Computed values

With DFT (LDA), we obtain for rock-salt KCl (space group Fm-3m) a theoretical smallest direct gap of 4.793 eV. As measured, KCl (Fm-3m) has a band gap of 8.4 eV (direct). With DFT (PBE), we obtain for SrPbTi2O6 (space group P4mm, tetragonal) a theoretical smallest direct gap of 2.001 eV. Calculations on Li2SnWO6 (space group P4/m, tetragonal) (at 10 GPa) with LAK yield a theoretical smallest direct gap of 3.273 eV. Calculations on Y2In3BN6 (space group Cm) with HSE03 yield a theoretical smallest direct gap of 1.572 eV. With HSE06@PBE, we obtain for α-GaPO4 (space group P3_121, trigonal) (-1% biaxial strain in the (0001) plane) a theoretical smallest direct gap of 6.473 eV. As measured, unstrained GaPO4 (P3121) has a band gap of 7.1 eV. Calculations on ScPb2TaO6 (space group Pmm2, orthorhombic) (-0.5% biaxial strain in the (001) plane) with hybrid DFT (HSE06) yield a theoretical smallest direct gap of 3.778 eV. Calculations on GaBP2 (space group R3m, rhombohedral) with PBE+D3(BJ) yield a theoretical smallest direct gap of 1.167 eV. With rSCAN, we obtain for YScO3 (space group P3m1, trigonal) a theoretical smallest direct gap of 4.476 eV. With DFT (PBEsol), we obtain for AlTaO4 (space group C2/m, monoclinic) (-3% biaxial strain in the (001) plane, other dimensions held) a theoretical smallest direct gap of 4.469 eV. With hybrid DFT (HSE06), we obtain for Y5GaN6 (space group P-6m2) a theoretical smallest direct gap of 2.014 eV. With PBE0@PBE, we obtain for an atomically thin sheet of SiP (on the lattice of GeP) a theoretical smallest direct gap of 3.057 eV. With PBE0, we obtain for Pb3SnS4 (space group P4/mmm) (+1.6% biaxial strain in the (110) plane) a theoretical smallest direct gap of 0.340 eV. Calculations on In2GaAlO6 (space group Cm) with HSE06@PBE yield a theoretical smallest direct gap of 3.191 eV. With HSE06@PBE, we obtain for a sheet of BiSbSeTe2 a theoretical smallest direct gap of 1.452 eV. With GFN1-xTB (tight binding), we obtain for B4P2AsSb (space group Pmm2, orthorhombic) a theoretical smallest direct gap of 1.139 eV. With PBE0@PBE, we obtain for WMo3O12 (space group Pm, monoclinic) (+2.4% biaxial strain in the (001) plane) a theoretical smallest direct gap of 4.972 eV. Calculations on Ga2GeSiO7 (space group Cm, monoclinic) with r2SCAN+D3(BJ) yield a theoretical smallest direct gap of 3.474 eV. With HSE06@PBE, we obtain for W4Se7Te (space group P3m1, trigonal) (-3.6% biaxial strain in the (0001) plane) a theoretical smallest direct gap of 1.513 eV. Calculations on MgZnO2 (space group C2/m) with PBE0@PBE yield a theoretical smallest direct gap of 5.086 eV. In experiments on MgZnO2 (alloy, P63mc), the band gap is 4.5 eV (film). With HSE06@PBE, we obtain for BN (space group Fmm2) (-1% uniaxial strain along [001]) a theoretical smallest direct gap of 5.952 eV. As measured, BN (hexagonal (h-BN), P63/mmc) has a smallest direct gap of 6.4 eV (film, 300 K, photocurrent spectroscopy). Calculations on NaZnP (space group P4/nmm) with DFT (PBE) yield a theoretical smallest direct gap of 0.958 eV. Calculations on Sb4STe5 (space group Pm) (+3% uniaxial strain along [001]) with PBEsol+D3(BJ) yield a theoretical smallest direct gap of 0.302 eV. Calculations on WMoO6 (space group P4/mmm, tetragonal) with DFT (r2SCAN) yield a theoretical smallest direct gap of 0.567 eV. With HSE06@PBE, we obtain for Ge2As2Te5 (space group P-3m1, trigonal) a theoretical smallest direct gap of 0.621 eV.